First-principles data

According to PBE+D3(BJ), ordered MoS0.75Se0.5Te0.75 (space group Pm) has a cell volume per atom of 20 Å³ per atom.
According to DFT (PBE), Bi2Ag3 (space group P-3m1) has a cell volume per atom of 25 Å³ per atom.
According to r2SCAN+rVV10, WC-type NbN (space group P-6m2) has a N(E) within ~0.2 eV of E_F of 0.087 states/eV per atom.
At the r2SCAN meta-GGA level, SrAl2ZrO6 (space group R32) shows an average electron effective mass of 1.42 m₀.
According to DFT (PBEsol), ilmenite TiCdO3 (space group R-3) has a cell volume per atom of 12 Å³ per atom. As measured, it has a volume of 11.85 Å³/atom (diffraction).
According to WC, ZrBaO3 (space group I4/mcm) has an average electron effective mass of 0.50 m₀.
At the PBE+D3(BJ) level, ordered ZrS1.5Se0.5 (space group P3m1) shows an E_f of -1.6 eV/atom.
According to r2SCAN meta-GGA, HfWTi2O8 (space group Pm) has an E_f of -3.1 eV/atom.
According to DFT (PBE), Cd3SSeTe (space group Imm2) (+1% biaxial strain in the (001) plane) has a lattice parameter along the a axis of 4.475 Å, a lattice parameter b of 4.476 Å, a unit-cell parameter c of 18.38 Å, a density ρ of 5.194 g/cm3, a mean distance to the closest neighbouring atom of 2.679 Å and a minimum first-shell distance around Te of 2.831 Å.
According to DFT (PBEsol), SnCo (space group Pm-3m) has an elastic modulus C12 of 130.8 GPa, an elastic modulus C44 of 24.88 GPa, a largest local spin magnetic moment μ_spin of 0.624 Bohr magnetons, a Poisson's ratio (Hill) of 0.439, a longitudinal wave velocity of the polycrystalline aggregate of 4.042 km/s and an aggregate shear-wave velocity V_S of 1.335 km/s.
According to DFT (PBE), VWO4 (space group Cmmm) (-1% biaxial strain in the (010) plane) has a lattice parameter along the a axis of 6.578 Å, a lattice parameter b of 6.880 Å, a unit-cell parameter c of 2.833 Å, a density ρ of 7.739 g/cm3, a mean distance to the closest neighbouring atom of 1.956 Å and a minimum first-shell distance around O of 1.929 Å.
At the DFT (PBEsol) level, Al2BiLaO6 (space group R32) shows an E_f of -2.8 eV/atom.
According to DFT (PBEsol), Sr2AsF (space group P4/mmm) has a lattice parameter along the a axis of 4.998 Å, a unit-cell parameter c of 4.079 Å, a density ρ of 4.387 g/cm3, a mean distance to the closest neighbouring atom of 2.681 Å, a minimum first-shell distance around As of 3.226 Å and a longest As–neighbour distance in the first coordination sphere of 3.226 Å.
According to HSE06@PBE, CsLiH4SO5 (space group Cm) (+1.5% biaxial strain in the (001) plane) has a calculated direct band gap of 6.085 eV.
According to DFT-LDA, Mn5FeSn2 (space group Amm2) has a magnetization M of 1.5 μB/atom.
At the r2SCAN+rVV10 level, LaCeMg2 (space group Fm-3m) (-1% biaxial strain in the (001) plane) shows a magnetization M of 0.3 μB/atom.
At the DFT (PBEsol) level, Ga2AlIn3P6 (space group P31m) (+2% biaxial strain in the (0001) plane, other dimensions held) shows a mean distance to the closest neighbouring atom of 2.434 Å, a minimum first-shell distance around Ga of 2.377 Å and a longest Ga–neighbour distance in the first coordination sphere of 2.457 Å.
At the DFT (PBEsol) level, monoclinic HfO2 (space group P21/c) shows a cell volume per atom of 11 Å³ per atom. As measured, HfO2 (P21/c) has a volume of 11.53 Å³/atom (diffraction).
According to rSCAN, CoRu2W (space group P4/mmm) (on the lattice of TaRu2Co) has a magnetization M of 0.1 μB/atom.
According to DFT-LDA, ordered CdS0.6Se0.4 (space group R3m) (+1% biaxial strain in the (0001) plane) has a cell volume per atom of 26 Å³ per atom.
At the DFT (PBE) level, ordered Sr2Hg0.5Cd0.5Ge (space group R-3m) (-2% biaxial strain in the (11-20) plane) shows a strain energy of 5.587 meV atom⁻¹ and an average in-plane stress (σ_xx + σ_yy)/2 (tensile > 0) of -1.506 GPa.
At the r2SCAN meta-GGA level, TaW2 (space group P-3m1) shows a cell volume per atom of 17 Å³ per atom.
According to DFT (PBE), ordered Ta0.5Nb0.5MoP2 (space group Amm2) (-1.5% biaxial strain in the (001) plane) has a N(E) within ~0.2 eV of E_F of 0.463 states/eV per atom, a strain energy of 9.159 meV atom⁻¹ and an average in-plane stress (σ_xx + σ_yy)/2 (tensile > 0) of -6.308 GPa.
According to DFT (PBE), HfBa4O6 (space group R-3c) (+0.5% biaxial strain in the (0001) plane) has a strain energy of 0.375 meV atom⁻¹ and an average in-plane stress (σ_xx + σ_yy)/2 (tensile > 0) of 0.765 GPa.